Calculated properties

When YNiO3 (monoclinic distorted perovskite, insulating state, P21/c) is measured, the ordered moment is 1.4 μB (powder, for Ni). Within r²SCAN, orthorhombic YNiO3 is found to have a density of states within about 0.4 eV of the Fermi level of 0.124 states/eV per atom, a spin polarisation near the Fermi level of 98.58 % and a largest spin moment on one atom of 0.966 μB.
Within HSEsol, CsCl-type CoSi is found to have a density of states within about 0.4 eV of the Fermi level of 0.095 states/eV per atom, a spin polarisation near the Fermi level of 47.53 % and a largest spin moment on one atom of 1.061 μB.
V_Sr^{×} (site 1 of 4) in Sr6IrRh (Amm2, No. 38) (supercell size: 24 atoms) was studied in r2SCAN+D3(BJ), where its density of states within about 0.4 eV of the Fermi level equals 0.586 states/eV per atom.
Within vdW-DF3-opt1, a neutral H interstitial in Au8Cu3 (C2/m) (33-atom cell) is found to have a density of states within about 0.4 eV of the Fermi level of 0.288 states/eV per atom.
Within OFR2, Mg2Cd4Y3Ag3 (Imm2, No. 44) is found to have a density of states within about 0.4 eV of the Fermi level of 0.419 states/eV per atom and an energy of mixing from Mg2YAg and Cd2YAg in the F-43m structure of 13.34 meV/atom.
Within GGA-PBEsol, V_N^{×} in Sc4CN (P2/m, No. 10) (supercell size: 24 atoms) is found to have a density of states within about 0.4 eV of the Fermi level of 0.926 states/eV per atom.
Within HSE, Hf_Zr (8-fold site) in Zr5Si3N (P6_3/mcm, No. 193) (1/20 substitution) is found to have a density of states within about 0.4 eV of the Fermi level of 0.325 states/eV per atom.
Within HSE, Si_V (12-fold site) in V5Se4 (I4/m, No. 87) (10% Si-doped) is found to have a density of states within about 0.4 eV of the Fermi level of 0.210 states/eV per atom.
Within v2-sregTM, V_O^{×} (site 5 of 8) in HfNbTi2O8 (Pmm2, No. 25) (supercell size: 24 atoms) is found to have a density of states within about 0.4 eV of the Fermi level of 0.342 states/eV per atom.
Within HSE, Re_Mo in TiWMo2Co12 (P-6m2, No. 187) (1/6 substitution) is found to have a density of states within about 0.4 eV of the Fermi level of 0.479 states/eV per atom.
Within GGA-PBEsol, Te_Se in Cu3AsSe4 (I-42m, No. 121) (1/16 substitution) is found to have a density of states within about 0.4 eV of the Fermi level of 0.404 states/eV per atom.
Within HISS, Co_Si (site 3 of 3) in Si4GeSn3 (Pmm2, No. 25) (1/16 substitution) is found to have a density of states within about 0.4 eV of the Fermi level of 0.116 states/eV per atom.
Within LDA+SOC, Hf2Cu2GeSiBiSb (I212121) is found to have a density of states within about 0.4 eV of the Fermi level of 0.266 states/eV per atom.
Within r2SCAN-L, NbWTi2O8 (Cmm2, No. 35) is found to have a density of states within about 0.4 eV of the Fermi level of 0.434 states/eV per atom.
A neutral La vacancy (site 1 of 3) in SrLa3Ti4O12 (Pmm2) (40-atom cell) was studied in HSE, where its density of states within about 0.4 eV of the Fermi level equals 0.228 states/eV per atom.
A neutral Sn-on-Ti antisite in TiTaSn4 (I4/mcm) (24-atom cell) was studied in LDA, where its density of states within about 0.4 eV of the Fermi level equals 0.653 states/eV per atom.
A neutral vanadium-on-Hf antisite defect in HfV3Ga2N2 (P3m1, No. 156) (supercell size: 32 atoms) was studied in GGA-PBEsol, where its density of states within about 0.4 eV of the Fermi level equals 0.693 states/eV per atom.
Within GGA-PBEsol, Mn_Ti in anti-CdI2-type Ti2O (P-3m1, No. 164) (1/18 substitution) is found to have a density of states within about 0.4 eV of the Fermi level of 0.500 states/eV per atom, a spin polarisation near the Fermi level of 12.68 %, a net spin moment of the cell of 2.778 μB and a largest spin moment on one atom of 2.892 μB.
Mn substituting for Co in Fe2CoNi9 (P4/mmm) (1 in 4) was studied in r²SCAN, where its density of states within about 0.4 eV of the Fermi level equals 0.716 states/eV per atom, its spin polarisation near the Fermi level equals -61.81 %, its net spin moment of the cell equals 60.01 μB and its largest spin moment on one atom equals 3.660 μB.
Mo3VS4Se4 (Imm2, No. 44) was studied in SG4, where its density of states within about 0.4 eV of the Fermi level equals 0.317 states/eV per atom.
Within HSE06+D3(BJ), Ca_In (3-fold site) in In3Se4 (R-3m, No. 166) (1/12 substitution) (remark: doubtful) is found to have a density of states within about 0.4 eV of the Fermi level of 0.149 states/eV per atom.
Within GGA-PBEsol, Ag5CuSn2 (Fmm2, No. 42) is found to have a density of states within about 0.4 eV of the Fermi level of 0.270 states/eV per atom.
TaAu5 (Amm2, No. 38) was studied in r2SCAN+SOC, where its density of states within about 0.4 eV of the Fermi level equals 0.496 states/eV per atom.
Zn4Si3GeAs8 (C2, No. 5) was studied in GGA-PBEsol, where its density of states within about 0.4 eV of the Fermi level equals 0.118 states/eV per atom and its energy of mixing from ZnGeAs2 and ZnSiAs2 in the Ama2 structure equals -4.190 meV/atom.